{"formula": "AlGeLa", "sg": "P-6m2", "xc": "DFT (PBEsol)", "crystal density [g cm⁻³]": 5.779, "avg. NN distance r_NN [angstrom]": 2.741, "cell parameter a [angstrom]": 4.280, "c lattice constant [angstrom]": 4.320, "average nearest-neighbor distance at the 12-coordinate La site [angstrom]": 3.282}
{"formula": "pyrite-type MgTe2", "xc": "PET-OMat-S (machine-learned potential)", "average volume per atom [A^3/atom]": 30.0, "expt.": "volume = 28.89 Å³/atom (diffraction)"}
{"formula": "Co4ZnSi3", "sg": "R3", "xc": "OFR2", "net spin moment [μ_B/atom]": 0.26}
{"formula": "SnSiO3", "sg": "R3m", "xc": "DFT (PBEsol)", "CBM effective mass [m_0]": 0.32}
{"formula": "At2Ge", "sg": "P63mc", "xc": "hybrid DFT (HSE06)", "calculated band gap [eV]": 1.80}
{"formula": "MoRh2TaTi2", "sg": "P4mm", "xc": "BLYP", "electronic DOS in a window of about ±0.2 eV centered on the Fermi energy [states/eV per atom]": 1.009}
{"formula": "Cd7STe6", "sg": "R3m", "xc": "DFT (r2SCAN)", "CBM effective mass [m_0]": 0.11}
{"formula": "AgCu8", "sg": "I4/mmm", "xc": "DFT (PBEsol)", "electronic DOS in a window of about ±0.2 eV centered on the Fermi energy [states/eV per atom]": 0.301}